DFT results

Ca2FeF6 (Cmce, #64); PBE+U; a-axis lattice constant: 16.34 Å; unit-cell edge length b: 5.452 Å; cell length c: 5.446 Å
Ag2CuSb (P3m1, #156), at p = 2.5 GPa; r²SCAN (remark: doubtful: the k-mesh, or the interpolation on it, may be too coarse); avg. Fermi velocity vF: 9.003 10⁵ m/s
Hg2Zn2S3Se (Pm); GGA-PBE; crystal density: 6.048 g/cm^3; average nearest-neighbor distance: 2.451 Å; a-axis lattice constant: 6.787 Å; unit-cell edge length b: 4.064 Å; cell length c: 7.039 Å; lattice parameter β (conventional cell): 90.03 degrees
BaCdPF (P4/nmm, #129); DFT-LDA; a-axis lattice constant: 4.253 Å; cell length c: 9.213 Å; crystal density: 5.973 g/cm^3; average nearest-neighbor distance: 2.624 Å; distance from cadmium to the closest atom in its first coordination shell: 2.663 Å; longest Cd–X distance (X = first-shell neighbor): 3.007 Å; vs expt.: a = 4.33 Å (powder)
Cu3Zn3OS5 (P3m1), at 3 GPa; DFT-LDA; volume: 15.4 Å³/atom
V2WMoTe8 (P3m1), +1% biaxial strain in the (0001) plane, other dimensions held; GGA-PBE; electronic density of states near the Fermi level (within about 0.4 eV): 0.291 states/eV per atom; spin polarization ratio near the Fermi energy: -11.33 %; largest atomic spin magnetic moment: 1.267 μ_B
NiSe2 (Pa-3, #205), biaxially strained by -1.5% in the (111) plane; GGA-PBEsol; electronic density of states near the Fermi level (within about 0.4 eV): 0.584 states/eV per atom; ΔE vs. the undeformed cell: 4.419 meV/atom; mean in-plane normal stress in the tension-positive convention: -2.878 GPa
WMoN2 (Pmma); GGA-PBE; electronic density of states near the Fermi level (within about 0.2 eV): 0.439 states/eV per atom
rock-salt LaP (Fm-3m, #225); PBE+D3(BJ); computed E_gap: 0.00 eV
Pt2Cu3Al5 (P4/mmm, #123); PET-OMat-S (machine-learned potential); formation energy: -0.49 eV per atom
hexagonal close-packed W; GGA-PBE; electronic density of states near the Fermi level (within about 0.2 eV): 1.013 states/eV per atom
Au3InSb (P2/m, #10); GGA-PBE; electronic density of states near the Fermi level (within about 0.2 eV): 0.360 states/eV per atom